Computed values

At the PBEsol level, ScNi$_{2}$B$_{2}$C (I4/mmm) shows a volume of 9.9 Å³ per atom. At the r²SCAN level, Ba$_{2}$SrSb$_{2}$ (P-3m1) shows a volume of 43.1 Å³ per atom. According to vdW-DF3-opt2, Mg$_{2}$Cd$_{2}$SeTe$_{3}$ (Pm) has a volume of 32.7 Å³ per atom. At the SG4 level, Mg2Pd10Al3Ga (Amm2) shows a volume of 14.5 Å³ per atom. According to PBEsol, LiBaBiI$_{3}$Cl$_{3}$ (P1) has a volume of 34.0 Å³ per atom. Experiment gives CaGa2Al2 (I4/mmm) a volume of 20.16 Å³/atom (diffraction). According to r²SCAN, CaGa2Al2 (P4/nmm) has a volume of 20.0 Å³ per atom. At the HSE06 level, Cs$_{2}$PdSe$_{2}$ (Immm) shows a volume of 32.8 Å³ per atom. According to HSE06, NaRuBi$_{2}$O$_{6}$ (P2$_{1}$/c) (remark: not the ground state) has a volume of 13.7 Å³ per atom. According to PBEsol, TiPd$_{3}$Zn$_{4}$ (P4/mmm) has a volume of 14.1 Å³ per atom. According to PBEsol, Lu$_{2}$BiO$_{2}$ (I4/mmm) has a volume of 18.6 Å³ per atom. At the EAM (force field) level, TiCu$_{4}$Al (Cmmm) shows a volume of 13.9 Å³ per atom. According to PET-OMat-S+D3(BJ) (machine-learned potential), Ga$_{6}$N$_{2}$P$_{3}$As (Cm) has a volume of 17.3 Å³ per atom. According to PBEsol, TaVW$_{4}$Mo$_{2}$ (P-4m2) has a volume of 15.5 Å³ per atom. According to HSE12s, MgCdRh$_{8}$Zn$_{4}$Ge$_{2}$ (I4/mmm) has a volume of 13.8 Å³ per atom. According to PBEsol, LaIrAl (Pnma) has a volume of 20.4 Å³ per atom. According to r²SCAN, CoNi (R-3m) has a volume of 10.6 Å³ per atom. At the PBEsol level, CaYPd$_{4}$Al$_{2}$ (P-6m2) shows a volume of 18.6 Å³ per atom. At the HSE06 level, VGeO$_{4}$ (I4$_{1}$md) shows a volume of 9.5 Å³ per atom. At the PBEsol level, Sc2CF2 MXene (P-3m1) shows a volume of 12.8 Å³ per atom. According to PBEsol, Y$_{2}$Re$_{3}$NiSi$_{4}$ (P-4m2) has a volume of 16.2 Å³ per atom. At the HSE06 level, TlCdSbCl$_{6}$ (P312) shows a volume of 32.6 Å³ per atom. At the PET-OMat-S (machine-learned potential) level, La4BiSbAsTe (P-1) shows a volume of 33.9 Å³ per atom. At the PBEsol level, In$_{2}$GaTe$_{3}$ (C2/m) shows a volume of 27.5 Å³ per atom. According to MACE-MPA-0 (machine-learned potential), Zr$_{3}$ZnO (Cmcm) has a volume of 17.2 Å³ per atom. According to PBEsol, Cs4RbCuSb2 (R-3m) has a volume of 42.0 Å³ per atom. At the PET-OMat-S+D3(BJ) (machine-learned potential) level, Bi$_{3}$InSe$_{6}$ (Cmc2$_{1}$) shows a volume of 28.3 Å³ per atom. As measured, MnSn2 (I4/mcm) has a volume of 19.94 Å³/atom (157 K, diffraction). According to PBEsol, MnSn2 (I4/mcm) has a volume of 18.7 Å³ per atom. According to r2SCAN+D3(BJ), SrGa$_{2}$Al (Pnma) has a volume of 22.4 Å³ per atom. According to PET-OMat-S (machine-learned potential), AgLiMnAsTe$_{4}$ (I-4) has a volume of 31.6 Å³ per atom. At the r2SCAN-L level, PtAl$_{2}$In$_{2}$Ga (P-4m2) shows a volume of 20.6 Å³ per atom. According to MS0, FeAsSb (P2/m) has a volume of 17.3 Å³ per atom. At the PET-OMAD-S (machine-learned potential) level, Nb$_{2}$WMo$_{4}$ (Fmm2) shows a volume of 15.9 Å³ per atom.